Ga3In2N6Sc (Cm, no. 8) by PET-OMat-S (machine-learned potential) => bulk modulus 141 GPa
HfO4Ti(100) surface (P21, no. 4), d_slab = 4.9 Å by PBEsol => electron affinity 4.65 eV
AlSc3 (Pm-3m, no. 221) by MS2 => density of states within about 0.2 eV of the Fermi level 1.349 states/eV per atom, mean Fermi velocity 2.499 10⁵ m/s
GaAlP2 (P3m1), neutral P-on-Ga antisite, 36-atom cell, from the pure elements by SevenNet-0 (machine-learned potential) => formation energy 1.29 eV
Cd2SeTe(11-20) surface (R3m, no. 160), d_slab = 4.5 Å by optB88-vdW => electron affinity 3.59 eV
OTl2 (R-3m, no. 166), freestanding sheet, 1L by PBE+D3(BJ) => ionization energy 4.75 eV
AlN4Sc3 (Pm-3m, no. 221) by PET-OMAD-S (machine-learned potential) => volume 10.6 Å³ per atom
pyrite-type PtSb2 (Pa-3) by PBEsol => volume 22.5 Å³ per atom; vs expt.: volume = 22.28 Å³/atom (diffraction)
AlAs2Ga(100) surface (Pmn21, no. 31), d_slab = 10.1 Å by HSE06@PBE => ionization energy 5.53 eV
CoPtSi2 (Pmn21), (100) surface, 6.8 Å film by MACE-MPA-0 (machine-learned potential) => surface energy 1.86 J/m²
α-alane (AlH3), (11-20) face, d_slab = 6.7 Å by PBE+D3 => ionization energy 6.50 eV
HgSeTeZn(11-20) surface (R3m, no. 160), d_slab = 4.3 Å by r2SCAN => surface energy 0.12 J/m²
TiCrC2 (R-3m), (11-20) surface, 4.4 Å film by LDA (remark: doubtful) => density of states within about 0.2 eV of the Fermi level 0.591 states/eV per atom
scheelite-type INaO4(001) surface (I41/a, no. 88), d_slab = 11.7 Å by PBEsol => ionization energy 8.20 eV
BiSbSe2Te (R3m, no. 160), freestanding sheet, N = 2 layers by PBE+D3(BJ) => mean distance to the nearest neighbour 2.903 Å, height between the outermost atoms 16.87 Å, mean spacing of the layers 9.644 Å
hcp Cu(0001) surface (P63/mmc, no. 194), d_slab = 12.5 Å by PBE => work function 4.84 eV; vs expt.: Cu (phase not stated): work function = 4.65 eV (polycrystal or average over low-index faces)
rutile O2Ti(100) surface, d_slab = 6.9 Å by PBE => electron affinity 5.59 eV; vs expt.: O2Ti (rutile, P42/mnm): electron affinity = 4 eV (single crystal, derived from Au barrier height, assuming effective mass 9 m0, Au Schottky barrier)
Hf4N3 (I4/mmm, no. 139) by r2SCAN => density of states within about 0.4 eV of the Fermi level 0.425 states/eV per atom
CrMnTe2(11-20) surface (P-3m1, no. 164), d_slab = 4.1 Å by PBEsol => surface energy 0.49 J/m²
Zr2O2STe (P21) by LDA => volume 16.4 Å³ per atom
2H-S2Ta by PBE+D3(BJ) => formation energy -1.18 eV per atom; vs expt.: formation enthalpy = -354 kJ/mol (powder, Kubaschewski's thermochemical tables)
KS2Y(11-20) surface (R-3m, no. 166), d_slab = 8.1 Å by AM05 => calculated smallest direct gap 2.448 eV
AlB2-type NbB2 (P6/mmm), Zr substituting for Nb, 1 in 8 by r2SCAN+D3(BJ)-ATM => substitution energy -0.89 eV
Ruddlesden-Popper MnO4Sr2, point defect O_{i}[0], 28-atom cell, chemical potentials of the pure elements by TPSS (remark: doubtful: it includes the strain energy of another functional's geometry) => formation energy 1.48 eV
Au6CdS5SeZr (P1, no. 1) by PBEsol => electron effective mass 0.31 electron masses
SSe7W4, point defect Sb_{W} (next to 6 Se) in a sheet, 8.33% Sb-doped by PBE (remark: doubtful) => calculated widest gap near the Fermi level 0.418 eV
PdSi2Ti(010) surface (Pmc21, no. 26), d_slab = 9.5 Å by r2SCAN => density of states within about 0.2 eV of the Fermi level 0.454 states/eV per atom
Hf4Se10Ti (C2/m, no. 12), point defect Bi_{Hf} (site 2 of 2), 25% Bi-doped by PBE+D3(BJ) => density of states within about 0.4 eV of the Fermi level 0.227 states/eV per atom
Bi2MgSn(11-20) surface (R3m, no. 160), d_slab = 7.3 Å by PBE => mean distance to the nearest neighbour 2.915 Å, distance between the film's outermost nuclei 5.612 Å, shortest distance between two atoms 2.877 Å
Ge2SSe3Sn2 (Pm, no. 6), freestanding sheet, 1L by GLLB-SC => electron effective mass 0.23 electron masses
SeTe3V2 (P3m1, no. 156), point defect Se_{Te}[0] (site 2 of 3), 24-atom cell, chemical potentials of the pure elements by SevenNet-l3i5 (machine-learned potential) (remark: doubtful: it includes the strain energy of another functional's geometry) => formation energy -0.68 eV
Al4As3P (Amm2, no. 38), point defect Vac_{Al}[0] (next to 3 As and 1 P), 64-atom cell, chemical potentials of the pure elements by PBEsol => formation energy 4.36 eV